HISS gives AgCu6Ge (P-6m2) a theoretical band gap of 0.0 eV.
BEEF-vdW gives RhIn2 (P4/mmm) (in the CoIn2 lattice) a theoretical band gap of 0.0 eV.
WC gives NaAlPH (P63mc) a theoretical band gap of 2.2 eV.
sX-LDA gives CaIn2PbBr6 (R3) (+1.5% uniaxial strain along [0001]) a theoretical band gap of 3.4 eV.
PBE0-1/3 predicts that ordered Ga0.75Al0.25P (Pm) has a theoretical band gap of 3.4 eV.
LC-ωPBE predicts that MgO (Fm-3m) (+1.5% uniaxial strain along [111], other dimensions held) has a theoretical band gap of 12.1 eV. When unstrained MgO (rock salt, Fm-3m) is measured, the band gap is 7.83 eV.
r²SCAN+rVV10 gives Ga2Al2As3Sb (Amm2) a theoretical band gap of 0.5 eV.
mBEEF gives RuBiSe (P21/c) a theoretical band gap of 0.5 eV.
HISS predicts that Cu2InAlS4 (I-42m) has a theoretical band gap of 2.4 eV.
M11-L predicts that LaSc4 (I4/mmm) (uniaxial strain ∥ [001]: -1.2%) has a theoretical band gap of 0.0 eV.
HISS+SOC gives Zr8FeNiCo2 (P422) a theoretical band gap of 0.0 eV.
HSE06 gives Ti2NbSn (Ama2) a theoretical band gap of 0.0 eV.